Computed values

Cu3Mn3Sn2 (P-6m2), 1 + 1 superlattice; PBE; DOS within ~0.4 eV of E_F 0.782 states/eV per atom; spin polarization P close to the Fermi level -42.74 %; maximum spin magnetic moment on a single atom 2.645 μB
GeO2Zn (P4mm); rev-vdW-DF2; mass density 4.692 g/cm^3; nearest-neighbor distance averaged over all atoms 2.022 Å; lattice constant a 3.789 Å; c 4.192 Å; average distance from Ge to its 4 nearest neighbors 2.116 Å
InGaSSe, sheet, two layers, turned 180°, Se over S; r²SCAN+D3(BJ); theoretical band gap 1.59 eV
PbSSeSn (P3m1), 2 + 2 superlattice; PET-MAD-S 1.6 (machine-learned potential); formation energy -0.50 eV atom⁻¹
LaPd2Sb2 (P4/nmm); rVV10; DOS within ~0.4 eV of E_F 0.426 states/eV per atom
Se2Sr (I4/mmm); GLLB-SC; reciprocal of the direction-averaged inverse hole effective mass 0.844 m₀
B2GaInP2Sb2 (P3m1), 1 + 1 superlattice; MS2; theoretical band gap 0.49 eV
alpha-stannous sulfide; MS2; theoretical band gap 0.77 eV [observed: band gap 1.05 eV (alpha-SnS, orthorhombic Pnma)]
HgMgS2 (P63mc); LDA; theoretical band gap 0.67 eV
AsGa4PSb2 (P-4m2), 2 + 2 superlattice; revTPSS; theoretical band gap 0.00 eV
SSeW, 2D sheet; WC; theoretical smallest direct gap 1.817 eV
AuAgInSn (P2/m), 2 + 2 superlattice; MACE-MPA-0 (machine-learned potential) (remark: doubtful: it relaxed to a cell whose proportions differ from the given one's by over 8%); bulk modulus B 46 GPa
Ge2S5SbSc, 2D sheet, two layers, parallel, S over S; r²SCAN+rVV10 (remark: doubtful); work function 6.52 eV
CSeTiZn (Pmm2); LDA; DOS within ~0.4 eV of E_F 0.193 states/eV per atom; max. Γ phonon freq. (computed cell) 589.2 cm-1
GeCAs2O (Cc); PBEsol; mass density 5.090 g/cm^3; nearest-neighbor distance averaged over all atoms 1.751 Å; lattice constant a 9.760 Å; cell length b 5.900 Å; c 5.677 Å; β (conventional cell) 90.60 °
C2TaV (P-6m2); r²SCAN; DOS within ~0.4 eV of E_F 0.436 states/eV per atom; spin polarization P close to the Fermi level 8.76 %; maximum spin magnetic moment on a single atom 0.933 μB
S2SeTeZn4 (Cm), 1 + 1 superlattice; LDA; electron band mass 0.12 m₀
GeSiW (Cmmm); r²SCAN; DOS within ~0.4 eV of E_F 0.159 states/eV per atom
Nb2TiVSi4 (Pmm2); PBEsol; formation energy -0.44 eV atom⁻¹
AlAsGa3P2Sb (Pm), 2 + 2 superlattice; PW91 (remark: doubtful: it includes the strain energy of another functional's geometry); formation energy -0.32 eV atom⁻¹
SeTeW, 2D sheet; LDA; theoretical band gap 1.28 eV
F2STa (P4/mmm); r²SCAN+rVV10 (remark: doubtful); DOS within ~0.4 eV of E_F 0.441 states/eV per atom
ZrSnGeSiO8 (Pm), 2 + 2 superlattice; PBEsol; average distance from Sn to its 6 nearest neighbors 2.045 Å; average distance from Zr to its 6 nearest neighbors 2.061 Å
Sn2GeSiO8 (I-4); RPBE (remark: doubtful); reciprocal of the direction-averaged inverse hole effective mass 8.648 m₀